Calculated properties

[PBE0@PBE] lead zinc sulfide (PbZnS2) (Cm, No. 8): calculated VBM–CBM gap = 2.2 eV
[rVV10] tin zirconium selenide (Sn4ZrSe10) (P-3m1, No. 164), lattice fixed to that of Sn4GeSe10: calculated VBM–CBM gap = 0.2 eV
[HSE06@PBE] Sn2S3Se (Ima2, No. 46), under biaxial strain of -1% in the (001) plane: calculated VBM–CBM gap = 1.4 eV
[GW (G₀W₀@PBE)] aluminum tantalate (AlTaO4) (C2/m, No. 12): calculated VBM–CBM gap = 6.2 eV
[HSE06] KCuO (I4/mmm): calculated VBM–CBM gap = 2.9 eV
[HSE06@PBE] tungsten molybdenum selenide (WMo3Se8) (Pmm2, No. 25): calculated VBM–CBM gap = 1.3 eV
[PBE0@PBE] willemite-II silicon nitride, under biaxial strain of +1.5% in the (111) plane: calculated VBM–CBM gap = 6.0 eV [experiment: unstrained Si3N4 (amorphous): band gap 5.0 eV (298 K)]
[HSE06@PBE] gallium aluminum nitride (GaAl2N3) (Cm, No. 8), Cm chemical order, 50% hetero-pairs: calculated VBM–CBM gap = 4.5 eV [experiment: GaAl2N3 (alloy, P63mc): band gap 4.87 eV (film, optical transmittance and reflectance)]
[PBEsol] Mg3PAs (Cmme): calculated VBM–CBM gap = 0.4 eV
[r²SCAN+rVV10] Fe4STe3 (I4mm, No. 107), under 3 GPa: calculated VBM–CBM gap = 0.0 eV
[GFN1-xTB (tight binding)] tin zirconium tungsten sulfide (SnZr2WS8) (P3m1, No. 156) (remark: doubtful: it relaxed to a cell whose proportions differ from the given one's by over 8%): calculated VBM–CBM gap = 0.0 eV
[PBEsol] intermetallic Fe2CoPt (P-6m2, No. 187): calculated VBM–CBM gap = 0.0 eV